Calculated properties

Compound  Space group  System  Method  Volume per atom [A^3/atom]  expt.
Ti₈Mo₄CN₃  P3̄m1, trigonal  under 16 GPa pressure  r2SCAN  12  -
cerussite (PbCO3)  Pnma  -  PBE  14  volume 13.54 Å³/atom (diffraction)